Formula, Symmetry, System, Method, Average volume per atom [Å3/atom], measured
PdSi15C16, Cm, -, r²SCAN, 10.6, -
Hf₅Al₃, P6₃/mcm, -, r²SCAN+rVV10, 19.9, -
Ca₈P₅Se, I-4, -, r²SCAN+rVV10, 23.6, -
BaCo₂(PO₄)₂, P-3, -, r²SCAN+U, 15.4, volume 15.01 Å³/atom (diffraction)
Sr₂Rh₂Ga, C2/c, -, r²SCAN+rVV10, 22.6, -
YInS₂, R-3m, -, r²SCAN+rVV10, 25.3, -
InN, F-43m, -, r²SCAN, 15.6, InN (P63mc): volume 15.39 Å³/atom (diffraction)
YTh₃, C2/m, -, r²SCAN, 32.2, -
Li2Ti4O9, P-3c1, -, r²SCAN, 10.0, -
antipovite (Cu₅O₂(PO₄)₂), -, -, r²SCAN, 11.4, volume 11.35 Å³/atom (diffraction)
La11In20SbO48, F222, -, HSE, 14.8, -
L12 Ag₃Au, Pm-3m, -, r²SCAN, 17.3, -
MoBe3Cd4Sn8P16, I-4, -, r²SCAN, 23.0, -
K₂ZnTe₂, Ibam, -, HSE06+D3, 33.1, -
Ni₃Sn₄, C2/m, -, r²SCAN, 17.7, volume 17.86 Å³/atom (diffraction)
La2Cd2Zn15, R-3m, -, r²SCAN, 17.0, -
SrTh₃As₄, Pmmm, -, r²SCAN+rVV10, 27.7, -
Mg₁₅Hf₄₈InN₁₆, Fmm2, -, r²SCAN, 17.8, -
GdBi₃, P6₃/mmc, -, r²SCAN+rVV10, 29.8, -
BaAg₂SnS₄, I222, -, r²SCAN, 25.4, volume 24.78 Å³/atom (diffraction)
LiGe2Te3, C2/m, -, r²SCAN+rVV10, 28.5, -
Zr3Sb, I-4, no spin, r²SCAN, 23.2, -
BaErCuS₃, Cmcm, -, r²SCAN, 22.8, -
Sm₄RhCu₃, Pmm2, -, r²SCAN, 22.4, -
MoRu₂, Cmcm, -, r²SCAN, 14.2, -
eulytite (bismuth orthosilicate), -, -, r²SCAN+rVV10, 14.1, volume 14.38 Å³/atom (diffraction)
Ba15ZnZr10O35, I-4, no spin, r²SCAN, 16.1, -
Mo2GaC MAX phase, P63/mmc, -, r²SCAN, 13.2, -
Ge₃As₂P, C2/m, -, r²SCAN, 24.4, -
TlHoS₂, R-3m, -, r²SCAN+rVV10, 25.4, -
Hf4N, Pm-3m, no spin, r²SCAN, 18.2, -
Zr2Be3Si, Fmmm, -, r²SCAN, 14.0, -